First-principles data

| Formula | Symmetry | System | Functional | Remark | Top optical phonon [cm⁻¹] | experimental value |
|---|---|---|---|---|---|---|
| zinc germanium dinitride (ZnGeN$_2$) | P3m1, trigonal | - | LDA | without LO-TO splitting | 787 | ZnGeN2 (Pna21): highest zone-centre phonon = 785.9 cm⁻¹ (single crystal, polarized micro-Raman) |
| Cs$_3$BrI$_2$ | P4/mmm, tetragonal | (001) in-plane biaxial strain of +0.5% | LDA | without LO-TO splitting | 97 | - |
| hexagonal-diamond Ge | P63/mmc | -2.4% biaxial strain in the (0001) plane | PET-MAD-S 1.6 (machine-learned potential) | without LO-TO splitting | 301 | unstrained Ge (4-layer polytype, P63/mmc): highest zone-centre phonon = 299 cm⁻¹ (powder, Raman) |
| Cu$_2$Co | P-3m1, trigonal | - | PBEsol | without LO-TO splitting | 255 | - |
| Ti4VCN4 | Immm | - | GFN1-xTB (tight binding) | without LO-TO splitting | 622 | - |
| TiCaSrO$_4$ | I4mm, tetragonal | - | MACE-MPA-0 (machine-learned potential) | without LO-TO splitting | 581 | - |
| Zn$_3$Sn$_2$O$_5$ | R3m, rhombohedral | - | MACE-MPA-0 (machine-learned potential) | without LO-TO splitting | 533 | - |
| InCoO3 | P63/mmc | - | MACE-MPA-0 (machine-learned potential) | without LO-TO splitting | 482 | - |
| Hg$_2$PBr | - | sheet | WC | without LO-TO splitting | 295 | - |
| rhombohedral Cu2TaNbO6 | #146 | - | MACE-MPA-0 (machine-learned potential) | without LO-TO splitting | 771 | - |
| cadmium germanium nitride (CdGeN$_2$) | P3m1, trigonal | - | PBE | without LO-TO splitting | 801 | - |
| Al$_3$InO$_6$ | Cm, monoclinic | - | SevenNet-l3i5 (machine-learned potential) | without LO-TO splitting | 842 | - |
| hcp metallic silver | P6$_3$/mmc, hexagonal | +2.4% (10-10) biaxial strain, out-of-plane dimension fixed | EAM (force field) | without LO-TO splitting | 143 | - |
| PbGe | F-43m, cubic | using the PbSn cell parameters | PET-OMat-S (machine-learned potential) | without LO-TO splitting | 126 | - |
| YHf2Zr | Pmm2 | +2.4% uniaxial strain along [001] | PBEsol | without LO-TO splitting | 168 | - |
| vanadium(IV) sulfide (VS$_2$) | P-3m1, trigonal | (0001) in-plane biaxial strain of +2.4% | PBE+D3(BJ) | without LO-TO splitting | 423 | unstrained VS2 (P-3m1): highest zone-centre phonon = 390 cm⁻¹ (powder, 5 K, far-infrared absorption in a CsI pellet) |
| titanium orthosilicate (TiSiO$_4$) | Cmmm, orthorhombic | (010) in-plane biaxial strain of +0.5% | PBE | without LO-TO splitting | 820 | - |
| SnSb | P4/mmm | - | WC | without LO-TO splitting | 119 | - |
| antiperovskite GaCr$_3$N | - | (001) in-plane biaxial strain of -3.6% | PBE | without LO-TO splitting | 795 | - |
| magnesium silicon nitride (MgSiN$_2$) | R3m, rhombohedral | - | BLYP | without LO-TO splitting | 996 | MgSiN2 (wurtzite-derived orthorhombic, Pna21): highest zone-centre phonon = 1026 cm⁻¹ (powder, Raman) |
| ScGaN$_2$ | P3m1, trigonal | using the GaAlN$_2$ cell parameters | PBEsol | without LO-TO splitting | 753 | - |
| cubic disilver oxide | - | (001) in-plane biaxial strain of -1.6% | MACE-MPA-0+D3(BJ) (machine-learned potential) | without LO-TO splitting | 530 | unstrained Ag2O (Pn-3m): highest zone-centre phonon = 540 cm⁻¹ (powder, 300 K, far-infrared absorption) |
| MoHfN$_2$ | P-3m1, trigonal | - | PBEsol | without LO-TO splitting | 579 | - |
| zinc-blende InP | F-43m | -2.25% uniaxial strain along [110] | Vashishta (force field) | without LO-TO splitting | 328 | unstrained InP (zinc blende, F-43m): highest zone-centre phonon = 305 cm⁻¹ (single crystal, 300 K, Raman scattering) |
| rock-salt InN | Fm-3m | +1.6% uniaxial strain along [001], other dimensions held | MACE-MPA-0 (machine-learned potential) | without LO-TO splitting | 213 | InN (F-43m): highest zone-centre phonon = 457 cm⁻¹ (film, Raman scattering) |
| BaSrZr2O6 | Fm-3m | - | PBEsol | without LO-TO splitting | 820 | - |
| Ni$_2$CoIrSi$_8$ | P4mm, tetragonal | - | PET-OMat-S (machine-learned potential) | without LO-TO splitting | 391 | - |
| Ni$_3$Pd$_3$CoMn | P4mm, tetragonal | - | PET-OMat-S (machine-learned potential) | without LO-TO splitting | 249 | - |
| lime (CaO) | - | (001) in-plane biaxial strain of +1% | PBE | without LO-TO splitting | 274 | unstrained CaO (Fm-3m): highest zone-centre phonon = 311 cm⁻¹ |
| Ge$_5$Si$_3$ | P3m1, trigonal | - | GFN1-xTB (tight binding) | without LO-TO splitting | 430 | - |
| lithium oxide chloride (Li$_3$OCl) | Pm-3m, cubic | (111) in-plane biaxial strain of +1.5% | PBEsol | without LO-TO splitting | 543 | - |
| ZnMgO$_2$ | P-4m2, tetragonal | (001) in-plane biaxial strain of -3% | LDA | without LO-TO splitting | 573 | - |